According to PET-OMAD-S (machine-learned potential), silver zinc tin sulfide (space group I-42m) (+1.5% biaxial strain in the (001) plane) (remark: without LO-TO splitting) has a top zone-centre optical mode of 319 cm^-1. According to LDA, Li2H4O2BrI (space group Pmm2) (remark: without LO-TO splitting) has a top zone-centre optical mode of 3306 cm^-1. According to PBEsol, C3Hf3Ta2V (space group P3m1) (remark: without LO-TO splitting) has a top zone-centre optical mode of 626 cm^-1. According to PBEsol, M-YTaO4 (space group C2/c) (remark: without LO-TO splitting) has a top zone-centre optical mode of 805 cm^-1. Experimentally, it has a highest zone-centre phonon of 825 cm⁻¹ (powder, Raman at room temperature). According to PBEsol, Y2ScGaN4 (space group Pmmm) (remark: without LO-TO splitting) has a top zone-centre optical mode of 629 cm^-1. At the r2SCAN level, rock-salt TaC (space group Fm-3m) (+3% uniaxial strain along [111], other dimensions held) (remark: without LO-TO splitting) shows a top zone-centre optical mode of 512 cm^-1. According to r2SCAN, Cd4MgS2Se3 (space group Imm2) (-3% biaxial strain in the (001) plane) (remark: without LO-TO splitting) has a top zone-centre optical mode of 350 cm^-1. According to N12, Al3Ga2PAs4 (space group Imm2) (at 2 GPa) (remark: without LO-TO splitting) has a top zone-centre optical mode of 437 cm^-1. At the PBEsol level, PbSeTe4Zn4 (space group R3m) (remark: without LO-TO splitting) shows a top zone-centre optical mode of 205 cm^-1. According to r2SCAN, Hg2Mg2Se3Te (space group P3m1) (-1% biaxial strain in the (0001) plane) (remark: without LO-TO splitting) has a top zone-centre optical mode of 313 cm^-1. According to HSE06, Rb2Na2HgAs2 (space group R-3m) (on the lattice of K2Na2HgAs2) (remark: without LO-TO splitting) has a top zone-centre optical mode of 255 cm^-1. According to PBEsol, AlIn2MgSr2 (space group Cm) (+0.75% uniaxial strain along [010]) (remark: without LO-TO splitting) has a top zone-centre optical mode of 235 cm^-1.